DFT results

Compound & Space group & Case & Method & Remark & Result & experimental value \\
\hline
rhombohedral Ni$_{4}$In$_{7}$Sb & #160 & -1.2% (0001) biaxial strain & DFT-PBE & - & out-of-plane strain normal to (0001) 1.198 % & - \\
trigonal Sn$_{2}$Si$_{6}$C$_{7}$Ge & #156 & - & r²SCAN+rVV10 & doubtful & average DOS within approximately ±0.4 eV of the Fermi level 0.099 states/eV per atom & - \\
zinc-blende AlP & F-43m & +1.5% uniaxial strain along [001], other dimensions held & DFT-HSE06 & - & computed minimum direct band gap 4.174 eV & unstrained AlP (F-43m): smallest direct gap = 3.62 eV (experimental value from Madelung's handbook) \\
AuSn2In2 & C222 & - & DFT-PBEsol & - & average DOS within approximately ±0.2 eV of the Fermi level 0.380 states/eV per atom & - \\
cubic Mn$_{4}$Sn$_{4}$O$_{13}$ & #216 & - & PBE+U & - & formation energy -1.72 eV/atom & - \\
Rh & Fm-3m & - & r²SCAN+rVV10 & - & second-order elastic constant C$_{44}$ 206.3 GPa; Poisson's ratio from the Hill-averaged bulk and shear moduli 0.257; speed of sound (longitudinal, polycrystalline) 6.448 km/s; aggregate shear-wave velocity V$_{S}$ 3.690 km/s; θ$_{D}$ from the mean sound velocity 510.7 K & C44 = 184.1 GPa (single crystal, 300 K), Poisson's ratio = 0.27, longitudinal speed of sound = 6190 m/s, transverse speed of sound = 3470 m/s, or 3.47 km/s, Debye temperature = 512 K (compiled low-temperature limit) \\
trigonal Sn$_{3}$SiGe$_{5}$C$_{9}$ & #157 & -1% (0001) biaxial strain & SevenNet-0 (machine-learned potential) & - & E$_{strain}$ 3.007 meV per atom; average in-plane stress (tensile positive) -3.621 GPa & - \\
Ta2WMo2C5 & P3m1 & - & PET-OMAD-S (machine-learned potential) & without LO-TO splitting & ω$_{max}$(Γ) 718 1/cm & - \\
orthorhombic Ni$_{2}$CuSn & #25 & lattice fixed to that of Ag$_{2}$CuSn & vdW-DF-cx & - & average DOS within approximately ±0.2 eV of the Fermi level 0.980 states/eV per atom & - \\
tetragonal RbNaO & #129 & - & DFT-PBEsol & - & mean atomic volume 22.3 Å^3/atom & - \\
Hf2TiVO8 & Pm & - & DFT-PBEsol & - & lattice parameter a 6.176 Å; lattice parameter b 3.841 Å; unit-cell edge length c 9.240 Å; calculated density 4.426 g/cm^3; nearest-neighbor distance averaged over all atoms 1.867 Å; conventional-cell β 92.17 deg & - \\
hexagonal strontium titanium trioxide & #194 & +3.6% (0001) biaxial strain & DFT-PBEsol & - & computed minimum direct band gap 1.619 eV & unstrained SrTiO3 (cubic perovskite, Pm-3m): smallest direct gap = 3.75 eV (Γ-Γ) \\
tetragonal Tl$_{2}$NiZrTe$_{4}$ & #121 & - & DFT-PBEsol & - & formation energy -0.27 eV/atom & - \\
SnMgO2 & P4mm & - & rev-vdW-DF2 & - & mean atomic volume 18.0 Å^3/atom & - \\
fluorite-type PtSn2 & Fm-3m & - & DFT-PBEsol & - & mean atomic volume 22.4 Å^3/atom & volume = 22.19 Å³/atom (diffraction) \\
3R-copper aluminum dioxide & - & - & PBEsol+D3 & - & mean atomic volume 9.8 Å^3/atom & volume = 10.04 Å³/atom (diffraction) \\
orthorhombic HfGeSi$_{2}$O$_{8}$ & #44 & +2% (001) biaxial strain & DFT-PBEsol & - & mean atomic volume 9.8 Å^3/atom & - \\
L21 CrCo$_{2}$Si & - & - & AM05 & - & average DOS within approximately ±0.2 eV of the Fermi level 0.620 states/eV per atom; average electron speed at the Fermi level 1.727 10⁵ m/s; spin polarization near the Fermi level 91.98 %; largest atomic spin magnetic moment 2.042 μB & - \\
monoclinic ordered W$_{0.5}$Mo$_{0.5}$O$_{3}$ & #4 & ε_[100] = +1.5%, uniaxial & DFT-r2SCAN & doubtful: the cells may differ in a second way, such as a distortion that only some of them made, so their differences needn't come from the stated change & lattice parameter b 7.552 Å; unit-cell edge length c 7.337 Å; mean transverse strain ε$_{trans}$ -0.537 % & - \\
rhombohedral Ba$_{3}$CaMg$_{2}$B$_{3}$O$_{9}$F$_{3}$ & #146 & - & PBE+D3 & - & m$_{e}$* 0.50 m_e & - \\
cubic ErYHgCd & #216 & - & DFT-PBEsol & - & formation energy -0.53 eV/atom & - \\
TiO2 & Pnma & - & DFT-PBEsol & - & ΔE relative to the rutile structure 34.78 meV per atom & - \\
orthorhombic VTiGe$_{2}$ & #71 & - & PET-OMat-S (machine-learned potential) & - & formation energy -0.29 eV/atom & - \\
rhombohedral KYS$_{2}$ & #166 & uniaxial [11$\bar{2}$0] strain of +1.5%, laterally clamped & HSE06@PBE & - & computed minimum direct band gap 4.203 eV & - \\
cubic MgAgInSn & #216 & lattice fixed to that of MgAgHgSn & DFT-PBEsol & - & average DOS within approximately ±0.2 eV of the Fermi level 0.353 states/eV per atom; average electron speed at the Fermi level 8.838 10⁵ m/s & - \\
tetragonal ordered Cd$_{0.5}$Zn$_{0.5}$S & #122 & - & DFT-PBE & - & mean atomic volume 22.9 Å^3/atom & - \\
FeOCl-type titanium nitride bromide & - & +1.5% (001) biaxial strain & DFT (LDA) & - & hole effective mass (harmonic mean over directions) 0.200 m_e; E$_{strain}$ 5.821 meV per atom; average in-plane stress (tensile positive) 3.609 GPa & - \\
trigonal Al$_{3}$As$_{2}$Sb & #156 & - & DFT-PBEsol & - & calculated density 3.907 g/cm^3; lattice parameter a 4.131 Å; average of the 4 shortest interatomic distances from the Al site 2.533 Å & - \\
monoclinic ordered W$_{0.5}$Mo$_{0.5}$Si$_{2}$ & #3 & +2% (001) biaxial strain & DFT-PBEsol & - & distance from Si to its farthest first-shell neighbor 2.707 Å; out-of-plane strain normal to (001) -0.895 % & - \\
monoclinic CoPt$_{3}$Ni$_{2}$ & #10 & - & DFT-r2SCAN & doubtful: it includes the strain energy of another functional's geometry & formation energy -0.14 eV/atom & - \\
TaWS2Se2 & P3m1 & at 2 GPa & DFT-r2SCAN & - & average DOS within approximately ±0.2 eV of the Fermi level 0.412 states/eV per atom & - \\
cubic YPS & #227 & external pressure of 6 GPa & rSCAN & - & mean atomic volume 9.8 Å^3/atom & Y2Si2O7 (C2/m) at ambient pressure: volume = 12.92 Å³/atom (280 K, diffraction) \\